DFT results

Ti2Pt2Cu2ZnAl (P-4m2, tetragonal) by DFT (r2SCAN) → atomic volume 14 A^3/atom
Tl2Cu2ThTe4 (C2/m, monoclinic) by r²SCAN+rVV10 → atomic volume 30 A^3/atom
Cs2YUSe4 (P2/m, monoclinic) by r²SCAN+rVV10 → atomic volume 33 A^3/atom
Cs6Te2Se (Immm, orthorhombic) by r²SCAN+rVV10 → atomic volume 55 A^3/atom
V7Mo (R-3m) by DFT (r2SCAN) → atomic volume 14 A^3/atom
hexagonal cesium manganese trifluoride (P6_3/mmc, hexagonal) by r²SCAN+U → atomic volume 17 A^3/atom
Y6Au2C (P2_1/c, monoclinic) by DFT (r2SCAN) → atomic volume 25 A^3/atom
AgInZrSe3 (P2_1/m, monoclinic) by r²SCAN+rVV10 → atomic volume 25 A^3/atom
Sr4Nb2O9 (Immm, orthorhombic) by DFT (r2SCAN) → atomic volume 15 A^3/atom
Mn2GeI6 (P-31m, trigonal) by r²SCAN+U+rVV10 → atomic volume 35 A^3/atom
Ra2SrOsO6 (I4/m, tetragonal) by DFT (r2SCAN) → atomic volume 16 A^3/atom
SrPd2Au4 (I4/mmm, tetragonal) by DFT (r2SCAN) → atomic volume 19 A^3/atom
Ni2Cu3Zn3 (Pmmm) by DFT (r2SCAN) → atomic volume 12 A^3/atom
AgBiP2O7 (P21/c) by DFT (r2SCAN) → atomic volume 13 A^3/atom
AcScMoO6 (P312) by DFT (r2SCAN) → atomic volume 14 A^3/atom
CuSbOSe (Pmc2_1, orthorhombic) by DFT (r2SCAN) → atomic volume 19 A^3/atom
BaRh6B4 (P6/mmm, hexagonal) by DFT (r2SCAN) → atomic volume 14 A^3/atom
CsNa2Li4B7O14 (P-1, triclinic) by DFT (r2SCAN) → atomic volume 11 A^3/atom [observed: volume 10.89 Å³/atom (296 K, diffraction)]
BaRhGa6 (P4/mmm, tetragonal) by DFT (r2SCAN) → atomic volume 20 A^3/atom
CeAsSe (Pnma) by DFT (r2SCAN) → atomic volume 25 A^3/atom [observed: volume 24.82 Å³/atom (295 K, diffraction)]
CaRh4B4 (P4_2/n, tetragonal) by DFT (r2SCAN) → atomic volume 12 A^3/atom
Rb2AgF6 (I4/mmm, tetragonal) by DFT (r2SCAN) → atomic volume 18 A^3/atom
Cd2ClF3 (Cmcm, orthorhombic) by DFT (r2SCAN) → atomic volume 17 A^3/atom
Hf2Mn4Ga3C3 (C2/c, monoclinic) by DFT (r2SCAN) → atomic volume 13 A^3/atom